r2SCAN+D3(BJ) gives a sheet of magnesium aluminum hydride (space group P3̄m1) (2 layers) a calculated minimum direct band gap of 5.591 eV.
DFT (PBEsol) gives a neutral aluminum vacancy (site 1 of 3) in TiAl₃O₆ (space group R3) (40-atom cell) (remark: doubtful) a mean density of states in a window of roughly ±0.4 eV centred on E_F of 0.138 states/eV per atom and a spin polarisation of the electronic states near the Fermi level of 66.85 %.
r2SCAN meta-GGA gives carbon on the nitrogen site in WMoN₂ (space group P6₃/mmc) (1 in 16) a mean density of states in a window of roughly ±0.4 eV centred on E_F of 0.363 states/eV per atom.
DFT (PBEsol) gives In2GaSb3 (space group P3m1) (remark: doubtful) a mean density of states in a window of roughly ±0.4 eV centred on E_F of 0.059 states/eV per atom.
DFT (PBEsol) predicts that GaAlNAs (space group Pm) has a formation energy per atom of -0.49 eV atom⁻¹.
DFT (PBE) gives aluminum on the indium site in zinc-blende indium(III) arsenide (1 in 16) a lattice parameter a of 6.158 Å, a mean distance between the dopant and its 4 nearest neighbours of 2.516 Å and a change in cell volume per atom of -1.443 %.
mBJ gives nitrogen on the oxygen site (6-fold site) in Sr₂ZrTiO₆ (space group I4/m) (4.17% N) a calculated widest DOS gap near the Fermi level E_F of 2.097 eV and a calculated energy separation between the highest filled and lowest empty states of 0.000 eV.
DFT (PBE) gives Cd2HgS2Te (space group P3m1) (remark: doubtful: it includes the strain energy of another functional's geometry) a formation energy per atom of -0.42 eV atom⁻¹.
DFT-LDA predicts that In₂AlPAs₂ (space group Cm) has a formation energy per atom of -0.31 eV atom⁻¹.
vdW-DF-cx predicts that a sheet of MnNi₂Cl₆ (space group C2/m) (2 layers) has an electron affinity χ of 5.66 eV.
DFT (PBE) predicts that YSc₄AlIn₂N₈ (space group Pm) (remark: doubtful: it includes the strain energy of another functional's geometry) has a formation energy per atom of -1.16 eV atom⁻¹.
PET-OMat-S (machine-learned potential) predicts that a (001)-oriented surface of NaCl-type tin monoselenide (9.1 Å film) has a surface energy γ of 0.18 J/m^2.
DFT (PBEsol) predicts that a (100)-oriented surface of ThCoSi₃ (space group I4mm) (6.2 Å film) has a workfunction of 4.00 eV.
PBE+D3(BJ) gives InGaSe₂ (space group Pm) a calculated widest DOS gap near the Fermi level E_F of 0.476 eV and a calculated energy separation between the highest filled and lowest empty states of 0.476 eV.
DFT-LDA predicts that tantalum on the tin site in SnGeSSe₃ (space group P3m1) (under -1.6% of biaxial strain in the (0001) plane, 1 in 4) (remark: doubtful: it includes the strain energy of another functional's geometry) has a substitution energy of -1.37 eV.
PBE+D3(BJ) predicts that a sheet of Sb2Te3 (space group R-3m) (3 layers) has an IP of 4.56 eV.
DFT (PBE) gives the (010) surface of BaNCSCl (space group P21/m) (9.3 Å film) a calculated minimum direct band gap of 4.105 eV.
r2SCAN meta-GGA gives a (111)-oriented surface of fluorite cadmium(II) fluoride (15.6 Å film) an electron affinity χ of 4.76 eV. Measurements on CdF2 (fluorite, Fm-3m) find an electron affinity of 4 eV (single crystal, photoemission yield).
DFT-LDA gives silver on the tin site (site 3 of 3) in CuSn₃O₄ (space group P4mm) (1 in 12) a mean density of states in a window of roughly ±0.4 eV centred on E_F of 0.252 states/eV per atom.
r2SCAN+rVV10 predicts that PbSiCTe (space group R3m) has a cell volume per atom of 26.6 Å3/atom.
revPBE predicts that cubic strontium stannate has a speed of sound (longitudinal, polycrystalline) of 6.457 km/s, a transverse sound velocity v_t of the polycrystalline aggregate of 3.871 km/s and a Debye temperature from elastic constants of 524.4 K.
DFT (PBE) predicts that a (112̄0)-oriented surface of Ti₄SiPd (space group P6̄m2) (6.7 Å film) has a surface energy γ of 1.87 J/m^2.
rev-vdW-DF2 gives a sheet of PtSSe (space group P21/m) (1 layer) a calculated bandgap of 1.43 eV.
DFT (PBE) predicts that a (101̄0)-oriented surface of TiNbC₂ (space group R3̄m) (4.5 Å film) has a mean density of states in a window of roughly ±0.2 eV centred on E_F of 0.709 states/eV per atom.
DFT (PBEsol) predicts that TaGe2Sb (space group R3m) has a mean density of states in a window of roughly ±0.2 eV centred on E_F of 0.552 states/eV per atom and a mean Fermi speed of 3.836 10⁵ m/s.
DFT (PBE) gives aluminum on the zinc site in zinc germanium nitride (space group R3m) (1 in 7) a lattice parameter a of 3.240 Å, a c of 15.82 Å, a mean distance between the dopant and its 4 nearest neighbours of 1.899 Å and a change in cell volume per atom of 0.046 %.
DFT (PBEsol) predicts that a neutral H interstitial in 4H-Ge (space group P63/mmc) (72-atom cell, from the pure elements) (remark: doubtful) has a formation energy E_f of 1.14 eV.
DFT (PBE) gives a (111)-oriented surface of body-centered cubic molybdenum (4.5 Å film) (remark: doubtful: it includes the strain energy of another functional's geometry) a surface energy γ of 3.00 J/m^2. Experimentally, Mo (Im-3m) has a mean surface energy of 3 J/m².
r2SCAN meta-GGA predicts that a neutral sulfur vacancy in a sheet of titanium(IV) sulfide (48-atom cell, Ti-rich) (remark: doubtful: it includes the strain energy of another functional's geometry) has a formation energy E_f of -0.62 eV.
PET-OMat-S+D3(BJ) (machine-learned potential) gives a sheet of InGaSSe (space group R3m) (1 layer) a cleavage energy of 0.23 J/m^2.
PET-OMAD-S+D3(BJ) (machine-learned potential) gives Se₅S₄ (space group P1) a compression modulus of 30 GPa.
vdW-DF-cx predicts that Ge₃C (space group P3m1) has a mean density of states in a window of roughly ±0.2 eV centred on E_F of 0.122 states/eV per atom.